Crystal	Symmetry	Case	Functional	Remark	Result	measured
MnP-type platinum monogermanide	-	-	PBE	-	E_form -0.5 eV per atom	formation enthalpy -91 kJ/mol (by direct synthesis calorimetry)
trigonal Cd3SeTe2	P3m1	uniaxial [0001] strain of +2%, laterally clamped	HSE06@PBE	-	calculated minimum direct band gap 0.829 eV	-
tetragonal La2NiLiSb4	P-4m2	under biaxial strain of +2% in the (100) plane, other dimensions fixed	PBE	-	avg. NN distance r_NN 2.950 Å; minimum distance from Ni to its nearest neighbors 2.633 Å; largest Ni–ligand distance in the first coordination shell 2.655 Å	-
hexagonal Au2HgInSn	P-6m2	-	MACE-MPA-0 (machine-learned potential)	without LO-TO splitting	highest phonon wavenumber at q = 0 (without LO–TO splitting) 123 cm^-1	-